{"compound": "(11-20)-oriented rhombohedral Hf2Zr2N3 surface", "space_group": "R3m, #160", "system": "film thickness 8.1 Å", "method": "PBE", "work function [eV]": 3.34}
{"compound": "HfZr3", "space_group": "P63/mmc", "method": "PW91", "remark": "doubtful: it includes the strain energy of another functional's geometry", "heat of formation [eV/atom]": 0.01}
{"compound": "elemental rhodium (Rh)", "system": "film, in (111) orientation,, around 11 angstroms thick, outermost rhodium swapped out for cobalt", "method": "PBEsol", "spin polarization around the Fermi energy [%]": -18.34, "largest single-site spin moment (m_max) [μ_B]": 2.024}
{"compound": "tetragonal Zr2Ag", "space_group": "I4/mmm, #139", "system": "neutral zirconium-site vacancy (V_Zr), supercell of 27 atoms, under silver-rich conditions", "method": "PBE", "energy of formation [eV]": 2.28}
{"compound": "tetragonal CsTlIBr2", "space_group": "P4/mmm, #123", "method": "RPBE", "cell volume per atom [A^3/atom]": 47.4}
{"compound": "rhombohedral Hf5GeN8", "space_group": "R-3m, #166", "method": "BLYP", "electron effective mass [m_e]": 0.28}
{"compound": "trigonal Ga4TeSeS2", "space_group": "P3m1, #156", "system": "silicon substituting for gallium (Si_Ga) (site 4 of 4), on 1 of 16 sublattice sites", "method": "PET-OMat-S+D3(BJ) (machine-learned potential)", "energy of substitution [eV]": 1.19}
{"compound": "orthorhombic ordered Cd0.25Mg0.75O", "space_group": "Amm2, #38", "method": "MACE-MPA-0 (machine-learned potential)", "bulk modulus [GPa]": 90}
{"compound": "orthorhombic Sr2SnS4", "space_group": "Ama2, #40", "method": "r2SCAN", "lattice constant a [Å]": 10.04, "b lattice parameter [Å]": 10.43, "lattice parameter c [Å]": 7.304, "experiment": "a = 9.977, b = 10.311, c = 7.243 Å (powder X-ray diffraction, on the paper's own axes)"}
{"compound": "Mg3Au", "system": "film, in (0001) orientation,, around 8 angstroms thick, outermost magnesium swapped out for silver", "method": "PBEsol", "calculated energy band gap [eV]": 0.00}
{"compound": "MgSnO2", "space_group": "Pm", "system": "Ga substituting for Mg (site 2 of 3), 1 in 6", "method": "PBE+D3(BJ)", "remark": "doubtful", "total spin moment m_s of the cell [μ_B]": 0.093, "largest single-site spin moment (m_max) [μ_B]": 0.005}
{"compound": "monoclinic ordered In0.5Ga0.5P", "space_group": "Cm, #8", "method": "PBEsol", "cell volume per atom [A^3/atom]": 22.7}